DFT results

PET-OMat-S (machine-learned potential) gives Mg4PdTl (I422) a lowest zone-centre optic mode frequency (negative when imaginary) of 65.20 cm⁻¹.
PBEsol predicts that PdNiSi₂ (P4/mmm) (remark: doubtful: it relaxed to a cell whose proportions differ from the given one's by over 8%) has a near-Fermi-level density of states (DOS, window half-width ≈ 0.2 eV) of 0.347 states/eV per atom, a mean Fermi velocity ⟨v_F⟩ of 6.798 10⁵ m/s, a G_H of 16.48 GPa, an E_VRH of 47.99 GPa, a single-crystal elastic constant C11 of 207.8 GPa and a single-crystal elastic constant C12 of 154.1 GPa.
r2SCAN gives LaAsO₃ (R3m) a lowest zone-centre optic mode frequency (negative when imaginary) of 119.4 cm⁻¹, a direction-averaged optical dielectric constant of 3.243, a n_avg (long-wavelength limit, mean over directions) of 1.801 and a refractive index difference n_e − n_o of -0.079.
HSE06+D3(BJ) predicts that InAl₂S₃ (C2/m) has a calculated band gap of 2.2 eV.
BLYP gives V2MoCr (Fm-3m) (-0.75% uniaxial strain along [110]) a near-Fermi-level density of states (DOS, window half-width ≈ 0.2 eV) of 0.852 states/eV per atom, a mean Fermi velocity ⟨v_F⟩ of 5.137 10⁵ m/s, an E_strained − E_unstrained of 0.318 meV/atom and a uniaxial normal stress (compression negative) of -0.851 GPa.
vdW-DF3-opt1 predicts that kiddcreekite (Cu₆SnWS₈) has an E_f of -0.5 eV per atom.
PBEsol gives Cs₂ScInI₄Br₂ (P1̄) a V/N of 41 Å^3/atom.
PBEsol predicts that RbKZnSn (P2₁/m) (+3.6% (001) biaxial strain) has a calculated minimum direct band gap of 0.622 eV.
vdW-DF2 predicts that rhombohedral Sb2Te3 (R-3m) has a lowest zone-centre optic mode frequency (negative when imaginary) of 18.09 cm⁻¹.
WC predicts that LaFeF6 (Fm-3m) (+1.6% biaxial strain in the (110) plane) has a net spin moment of 0.6 μ_B/atom.
SCAN+rVV10 gives ZnIn₃AsTe₄ (P1) an E_f of -0.4 eV per atom.
HSE06 gives wurtzite CdS (-2.25% strain along [11̄00], no Poisson relaxation) (remark: without LO-TO splitting) a highest Γ-point phonon frequency of 305 cm⁻¹. In experiments on CdS (F-43m), the highest zone-centre phonon is 246 cm⁻¹ (film, 4.1 nm, 100 K, in situ resonant Raman).
PBEsol gives Ti4Pt (R-3m) a near-Fermi-level density of states (DOS, window half-width ≈ 0.2 eV) of 1.363 states/eV per atom, a G_H of 63.15 GPa, an E_VRH of 166.3 GPa, a single-crystal elastic constant C11 of 229.1 GPa, a single-crystal elastic constant C12 of 121.3 GPa and a single-crystal elastic constant C13 of 97.92 GPa.
LDA gives Cs₂TeBr₄I₂ (I4/mmm) (remark: doubtful: it includes the strain energy of another functional's geometry) an E_f of -1.3 eV per atom.
HSE06 predicts that BaAlF6 (Fm-3m) has a V/N of 21 Å^3/atom.
HSE06 predicts that Ga₄AlP₄Sb (Imm2) (-1% (001) biaxial strain) has a V/N of 22 Å^3/atom.
LDA gives CdZn₄Te₄S (I4̄) a bulk modulus B_0 of 57 GPa.
PBEsol gives CdZnSeTe (P3m1) a calculated band gap of 0.2 eV.
LDA gives Sr₂IrRuFe₂Sn₄ (C222) (in the Sr₂IrRuFe₂Ge₄ lattice) a near-Fermi-level density of states (DOS, window half-width ≈ 0.2 eV) of 0.938 states/eV per atom, a spin polarization near E_F of -49.17 % and a maximum site-projected spin moment of 0.991 μ_B.
r2SCAN gives KBC (P6̄m2) an electron effective mass of 0.21 m_e.
r2SCAN gives Cs₃RbS₂ (P4̄m2) a calculated band gap of 2.2 eV.
PBEsol gives KRuF₆ (P312) a lowest zone-centre optic mode frequency (negative when imaginary) of 23.04 cm⁻¹.
HSE06 predicts that ZnAl4Sb4S (R3m) has a V/N of 28 Å^3/atom.
PBEsol+D3(BJ) gives SnSe₂O₆ (P2₁/c) an E_f of -1.2 eV per atom.